Computed values

PBE0@PBE run on trigonal CaCd2P2 (P-3m1, No. 164), (0001)-plane biaxial strain: +2% finished: calculated Eg (direct) = 2.018 eV; vs lab value: unstrained CaCd2P2 (P-3m1): band gap 1.58 eV (powder, photoluminescence)
PET-OMat-S (machine-learned potential) run on Pd5Hf (Cmmm) finished: atomic volume = 16 Å^3/atom
r2SCAN run on YbPd3B2 (P6/mmm) finished: atomic volume = 14 Å^3/atom
mBEEF run on trigonal W2VSe4Te2 (P3m1, No. 156) (remark: doubtful: it includes the strain energy of another functional's geometry) finished: ΔHf = -0.4 eV per atom